DFT results

* CdPd7 (Fm-3m, #225): r2SCAN cell volume per atom 15.4 Å³ per atom
* beta-MoNi4: r2SCAN cell volume per atom 11.3 Å³ per atom; vs experiment: volume = 11.66 Å³/atom (diffraction)